{"compound": "Mn2NbS6", "space_group": "No. 12", "system": "ultrathin sheet, 1 layer", "method": "rVV10", "density of states within about 0.2 eV of the Fermi level [states/eV per atom]": 0.406, "spin polarisation near the Fermi level [%]": -75.19, "largest spin moment on one atom [μB]": 2.567}
{"compound": "NiCo5B2", "space_group": "No. 5", "method": "DFT-r2SCAN", "remark": "doubtful: the cell's symmetry or starting geometry may have kept it from a lower structure", "energy of mixing from Ni3B and Co3B in the I-42m structure [meV/atom]": 6.993}
{"compound": "rock-salt CdS", "system": "C-for-S substitution (C_S), 1 in 16", "observed": "undoped CdS (P63mc): band gap 2.42 eV (bulk)", "method": "DFT-HSE06", "computed widest gap near the Fermi level [eV]": 0.506, "computed gap between filled and empty levels [eV]": 0.000}
{"compound": "Rh2Ir", "space_group": "No. 141", "system": "(001)-oriented surface, 22.8 Å film", "method": "TM", "work function [eV]": 5.4}
{"compound": "GaZn2AuBa", "space_group": "No. 107", "system": "neutral Au vacancy defect (Vac_Au), 25-atom cell", "method": "r2SCAN+D4", "density of states within about 0.4 eV of the Fermi level [states/eV per atom]": 0.449}
{"compound": "NbRh", "space_group": "P2/m", "system": "Pt substituting for Rh (site 2 of 2), 1 in 12", "method": "DFT-HSE06", "density of states within about 0.4 eV of the Fermi level [states/eV per atom]": 0.693}
{"compound": "InScZn2K2Cl12", "space_group": "No. 5", "method": "DFT-r2SCAN", "formation energy [eV/atom]": -1.8}
{"compound": "D88 Zr5Si3", "system": "Zn-for-Si substitution (Zn_Si), 1 in 12", "method": "DFT-HSE06", "density of states within about 0.4 eV of the Fermi level [states/eV per atom]": 0.378}
{"compound": "AlZn8Pt6", "space_group": "No. 148", "method": "DFT-PBEsol", "remark": "without LO-TO splitting", "highest zone-center phonon frequency [cm-1]": 340}
{"compound": "Sr2ZnPBi", "space_group": "No. 2", "method": "B1WC", "remark": "doubtful: the step to a band edge, which was taken from another method's bands, may not hold here", "computed widest gap near the Fermi level [eV]": 0.792, "computed gap between filled and empty levels [eV]": 0.792}
{"compound": "Pt7HfCa2P3", "space_group": "No. 119", "system": "neutral antisite P on the Pt sublattice (P_Pt) (site 1 of 4), 26-atom cell", "method": "DFT-PBEsol", "density of states within about 0.4 eV of the Fermi level [states/eV per atom]": 0.423}
{"compound": "Cd2ZnSe3", "space_group": "P31m", "system": "S substituting for Se (next to 3 Cd and 1 Zn), 1 in 18", "observed": "undoped Cd2ZnSe3 (alloy, P63mc): band gap 1.99 eV (295 K, photoluminescence)", "method": "DFT-HSE06", "computed widest gap near the Fermi level [eV]": 1.759, "computed gap between filled and empty levels [eV]": 1.759}
{"compound": "Al2RhW", "space_group": "No. 65", "method": "DFT-PBEsol", "computed band gap [eV]": 0.0}
{"compound": "Al2C", "space_group": "No. 164", "system": "Pb-for-Al substitution (Pb_Al), 1 in 18", "method": "DFT-r2SCAN", "substitution energy [eV]": 2.9}
{"compound": "IrCa4", "space_group": "No. 221", "system": "neutral Ir vacancy defect (Vac_Ir), 40-atom cell, Ca-rich", "method": "DFT-HSE06", "remark": "doubtful: it includes the strain energy of another functional's geometry", "formation energy [eV]": -0.5}
{"compound": "In5Te2SeS2", "space_group": "No. 166", "method": "HSE03", "computed band gap [eV]": 0.0}
{"compound": "β-TiAl2O5", "system": "Ru-for-Ti substitution (Ru_Ti), 16.7% Ru", "method": "DFT-r2SCAN", "remark": "doubtful: two programs disagree under PBEsol", "largest spin moment on one atom [μB]": 1.238}
{"compound": "SnZn3Pt4Ca2", "space_group": "No. 115", "system": "In-for-Zn substitution (In_Zn) (5-fold site), 1 in 12", "method": "DFT-PBEsol", "substitution energy [eV]": 0.2}
{"compound": "MoTaSe4", "space_group": "No. 51", "system": "S-for-Se substitution (S_Se) (next to 2 Mo and 1 Ta), 1 in 16", "method": "r2SCAN+D3(BJ)", "density of states within about 0.4 eV of the Fermi level [states/eV per atom]": 0.508}
{"compound": "CuKSe", "space_group": "No. 194", "system": "neutral Se vacancy defect (Vac_Se), 24-atom cell", "method": "DFT-HSE06", "computed widest gap near the Fermi level [eV]": 0.627, "computed gap between filled and empty levels [eV]": 0.627}
{"compound": "PbSnLa2O2", "space_group": "No. 99", "method": "SevenNet-0 (machine-learned potential)", "shear modulus (Hill average) [GPa]": 15.49, "Young's modulus (Hill average) [GPa]": 42.26, "energy of mixing from LaSnO and LaPbO in the P4/nmm structure [meV/atom]": 11.10, "Poisson's ratio (Hill average)": 0.364, "longitudinal speed of sound in a polycrystal [km/s]": 3.175, "transverse speed of sound in a polycrystal [km/s]": 1.468}
{"compound": "ZnVO3", "space_group": "Pnma", "system": "(100) surface, 10.2 Å film", "method": "DFT-r2SCAN", "ionization energy [eV]": 4.7}
{"compound": "Cu2Ti", "space_group": "No. 194", "system": "(10-10)-oriented surface, 4.2 Å film", "method": "DFT-HSE06", "density of states within about 0.2 eV of the Fermi level [states/eV per atom]": 0.417, "spin polarisation near the Fermi level [%]": -11.29, "largest spin moment on one atom [μB]": 1.000}
{"compound": "InK4Br5", "space_group": "No. 87", "system": "(001)-oriented surface, 9.8 Å film", "method": "DFT-r2SCAN", "surface energy [J/m2]": 0.1}